Calculations on As2S11 [P1] with r²SCAN+D4 yield an energy of formation of -0.05 eV/atom.
With r2SCAN meta-GGA, we obtain for S3SeSi8Zr12 [P-1] an energy of formation of -1.21 eV/atom.
Calculations on the As2C2Ta3(0001) surface [R-3m] with r2SCAN meta-GGA yield a surface energy of 0.42 J/m2.
Calculations on Mg2Sb2Sr6Te5 [P-3m1] with r²SCAN+rVV10 yield a bulk modulus of 38 GPa.
Calculations on AgAu6Cu4Pd [Pmmm] with r2SCAN meta-GGA yield a shear modulus of 39 GPa and a Young's modulus of 107 GPa.
With band alignment (HSE06, as a correction to r²SCAN+rVV10), we obtain for the rock-salt cesium fluoride(100) surface [Fm-3m] (against: Si) a barrier for electrons from silicon by HSE06 at the most stable face of 4.86 eV, a barrier for holes from silicon by HSE06 at the most stable face of 1.38 eV and a limiting barrier from silicon by HSE06 of 1.38 eV.
Calculations on AgHg3 [Cmcm] with r2SCAN meta-GGA yield a density of 12.46 g/cm³, an energy above competing phases of 83 meV/atom, a cohesive energy of 0.98 eV/atom and a states at Fermi level of 0.26 per eV per atom.
With r2SCAN meta-GGA, we obtain for AlHfPt5 [P4/mmm] a density of 17.37 g/cm³, an energy above competing phases of 16 meV/atom, a cohesive energy of 6.51 eV/atom and a states at Fermi level of 0.29 per eV per atom.
With r2SCAN meta-GGA, we obtain for CsGaH2 [Cmcm] a net moment of 0.00 μB/atom.
With HSE06 hybrid DFT, we obtain for Cs3Pb4CuF12 [Immm] a computed band gap of 3.83 eV.
With r2SCAN meta-GGA, we obtain for Ag5Al [P-62m] a volume of 16.8 Å³/atom.
Calculations on the Ge3La3Nd2(11-22) surface [P63/mcm] with r2SCAN meta-GGA yield a work function of 3.05 eV.
With r2SCAN meta-GGA, we obtain for Ti47VBeGe47 [Pm] a volume of 15.8 Å³/atom.
With HSE06 hybrid DFT, we obtain for K2S4ZnZr [Cm] a computed least direct gap of 1.91 eV and a computed band gap with spin-orbit coupling of 1.91 eV.
With r2SCAN meta-GGA, we obtain for O24V8Y7 [P1] (remark: the magnetic order is undecided) a largest atomic moment of 1.38 μB, a magnetisation of 0.03 T and a lead of parallel spins over the best other order of -3 meV per magnetic atom.
With r²SCAN+rVV10, we obtain for SbTe5 [C2221] a density of 5.99 g/cm³, an energy above competing phases of 40 meV/atom and a cohesive energy of 2.57 eV/atom.
With r2SCAN meta-GGA, we obtain for the indium vanadate-I(110) surface an adsorption energy of whole H2 in r2SCAN of -0.10 eV.
With r²SCAN+rVV10, we obtain for Ba4Cs3K3O12Ta2 [Cm] a volume of 18.9 Å³/atom.
Calculations on LuWN3 [C2/c] with r2SCAN meta-GGA yield a density of 9.44 g/cm³, an energy above competing phases of 23 meV/atom and a cohesive energy of 6.48 eV/atom.
Calculations on Nb3ReOs [R-3m] with r2SCAN meta-GGA yield a bulk modulus of 261 GPa.
With r2SCAN meta-GGA, we obtain for the B3CoTa(131) surface [Cmcm] (no spin) a surface energy of 2.23 J/m2.
Calculations on BeGa2N4Si [Pna21] with r2SCAN meta-GGA yield a shear modulus of 142 GPa and a Young's modulus of 349 GPa.
With r²SCAN+rVV10, we obtain for rhombohedral sodium niobate [R3c] a computed band gap of 3.32 eV. Experimentally, NaNbO3 (Pbcm) has a band gap of 3.78 eV (295 K, spectroscopic ellipsometry).
Calculations on As2BeSi3 [P-4m2] with r2SCAN meta-GGA yield a density of 3.47 g/cm³, an energy above competing phases of 11 meV/atom and a cohesive energy of 4.11 eV/atom.
With r²SCAN+rVV10, we obtain for Hf2N2Te [P-3m1] an energy of formation of -1.70 eV/atom.
With r²SCAN+rVV10, we obtain for silver tetrabromoaluminate [I-4] an energy of formation of -0.99 eV/atom.
With r²SCAN+rVV10, we obtain for the CsTe4Y(001) surface [I4/mcm] a surface energy of 0.34 J/m2.
With r2SCAN meta-GGA, we obtain for a dilute solid solution of copper in Ga11Hf24Os30 [I4/m] a heat of solution of Cu of 1.10 eV, a heat of solution of Cu at saturation of 1.10 eV, a change of volume by one atom of Cu of -3.3 Å³ and an excess of the heat at saturation over that from the element of 0.00 eV.
Calculations on Mg5O36PtV12 [P-1] with r2SCAN meta-GGA yield a bulk modulus of 64 GPa.
Calculations on GdO4Rb2Sc [Pnnm] with r²SCAN+U ΔSCF, scaled to measurement yield an estimated energy of Ce³⁺'s lowest 4f-5d absorption of 2.05 eV.
Calculations on Sc2ZrCo [Pnma] with r2SCAN meta-GGA yield a density of 4.94 g/cm³, an energy above competing phases of 49 meV/atom, a cohesive energy of 4.74 eV/atom and a states at Fermi level of 1.02 per eV per atom.
Calculations on rock-salt GeSe [Fm-3m] with DFT (PBEsol) yield a volume of 21.5 Å³/atom. When GeSe (Pnma) is measured, the volume is 22.57 Å³/atom (diffraction).